{"formula": "Mo1 S8 W3", "sg": "Pmm2", "case": "-3.6% biaxial strain in the (010) plane", "experiment": "Mo0.25W0.75S2 (alloy, P63/mmc): band gap = 2.27 eV (1 layer, 300 K, scanning tunnelling spectroscopy)", "xc": "DFT (LDA)", "computed band gap Eg [eV]": 0.85}